Cd1 Cu1 S2 (P-4m2, tetragonal), at 2 GPa by PBE => near-Fermi-level density of states (DOS, window half-width ≈ 0.2 eV) 0.767 states/eV per atom, average vF 3.028 10⁵ m/s
Br2 Ca1 I1 K1 (Pmma, orthorhombic) by PBE (remark: without LO-TO splitting) => maximum zone-center phonon frequency (no LO-TO splitting) 196 cm-1
Ce2ZrO6 (P-3m1) by PBEsol => a-axis lattice constant 3.757 Å, unit-cell edge length c 9.083 Å, theoretical density 6.991 g/cm³, mean NN distance 2.242 Å
Cu1 In1 Sn1 (Cm, monoclinic) by PBEsol (remark: doubtful) => near-Fermi-level density of states (DOS, window half-width ≈ 0.2 eV) 0.328 states/eV per atom
CO2 (P6222) by PBE => relative energy E_rel (reference: P41212 structure) 235.8 meV atom⁻¹
Cu2 Se2 Tl1 (I4/mmm, tetragonal), +1.2% biaxial strain in the (100) plane by r²SCAN+rVV10 => near-Fermi-level density of states (DOS, window half-width ≈ 0.2 eV) 0.444 states/eV per atom
ScInO3 (R3c), +1.2% biaxial strain in the (0001) plane by PBEsol => E_strain 3.393 meV atom⁻¹, average in-plane stress (σxx + σyy)/2 (tensile > 0) 3.853 GPa
SrSiCO (P3m1) by PBEsol => theoretical density 3.477 g/cm³, mean NN distance 2.009 Å, a-axis lattice constant 3.604 Å, unit-cell edge length c 6.100 Å, ⟨dNN⟩ (Sr site, 4-fold coordination) 2.455 Å
Ba1 Ca1 O6 Zr2 (P4/mmm, tetragonal), on the lattice of BaSrZr2O6 by PBEsol => G_VRH 78.11 GPa, Young's modulus E in the Hill approximation 200.7 GPa, elastic modulus C11 315.0 GPa, elastic modulus C12 79.59 GPa, elastic modulus C13 72.34 GPa
Ag (Fm-3m, cubic), at 3 GPa by EAM (force field) => V/N 16.6 Å^3/atom; vs experimental value: Ag (Fm-3m) at ambient pressure: volume 16.87 Å³/atom (diffraction)
ZrWAl6 (C2/m), -1% biaxial strain in the (001) plane by SevenNet-l3i5 (machine-learned potential) => V/N 16.1 Å^3/atom
Li1 Sb1 Se2 (R-3m, rhombohedral) by PBEsol => Debye temperature ΘD from the average sound velocity 261.9 K